Calculations on strontium lead oxide (SrPb₃O₄) (#221) with SCAN yield a volume of 17.5 Å³/atom. Experiment gives NiFe (P4/mmm) a volume of 11.49 Å³/atom (diffraction). Calculations on NiFe (P4/nmm) with CHGNet 0.3.0 (machine-learned potential) yield a volume of 11.1 Å³/atom. With DFT (r2SCAN), we obtain for W₇Cr₆ intermetallic (#166) a volume of 13.9 Å³/atom. With DFT (r2SCAN), we obtain for ScAuGa (Pnma) a volume of 18.3 Å³/atom. Calculations on Y₂CoZn intermetallic (#123) with MACE-MPA-0 (machine-learned potential) yield a volume of 20.9 Å³/atom. Calculations on CsRbNa₂Zn₂S₄ (#5) with SOGGA yield a volume of 25.2 Å³/atom. With BLYP, we obtain for In₄TeS (#12) a volume of 36.1 Å³/atom. With DFT-PBEsol, we obtain for CaY₃In₈ intermetallic (#160) a volume of 24.7 Å³/atom. With PET-OMat-S (machine-learned potential), we obtain for Ta2Se3 (P21/m) a volume of 20.5 Å³/atom. Calculations on Ti₂IrAl₈ intermetallic (#123) with r2SCAN+D3(BJ)-ATM yield a volume of 15.8 Å³/atom. Calculations on TiMnSb (Pnma) with DFT (r2SCAN) (remark: doubtful) yield a volume of 18.3 Å³/atom. Calculations on Ir₈Te₉S₃ (#1) with PET-OMAD-S+D3(BJ) (machine-learned potential) yield a volume of 20.2 Å³/atom. Calculations on velikite (Cu₂HgSnS₄) with DFT (r2SCAN) yield a volume of 21.3 Å³/atom. Calculations on Au₂Ag₇ intermetallic (#162) with HISS yield a volume of 17.6 Å³/atom. With PET-OMat-S (machine-learned potential), we obtain for Ba₈Rh₂AsP (#2) a volume of 48.4 Å³/atom. With MACE-MPA-0 (machine-learned potential), we obtain for NiGa₃ intermetallic (#136) a volume of 16.4 Å³/atom. With DFT-PBEsol, we obtain for RuNi₄Ag₃ intermetallic (#1) a volume of 13.1 Å³/atom. With MACE-MPA-0 (machine-learned potential), we obtain for Sr2SiO4 (Fddd) a volume of 15.7 Å³/atom. Calculations on Nb4Ru5Co (C2/m) with DFT-PBEsol yield a volume of 14.8 Å³/atom. With PET-MAD-S 1.6 (machine-learned potential), we obtain for Cu₂CdSiSe₄ (#39) a volume of 22.9 Å³/atom. Calculations on Sr6SiSn2 (P-62m) with DFT-PBEsol yield a volume of 35.4 Å³/atom. With DFT-PBEsol, we obtain for RuNi₂Pt₃ intermetallic (#38) a volume of 13.3 Å³/atom. With DFT-PBEsol, we obtain for NbCoAl intermetallic (#62) a volume of 14.1 Å³/atom. Calculations on cadmium mercury telluride (CdHg₃Te₄) (#31) with DFT-PBEsol yield a volume of 34.5 Å³/atom.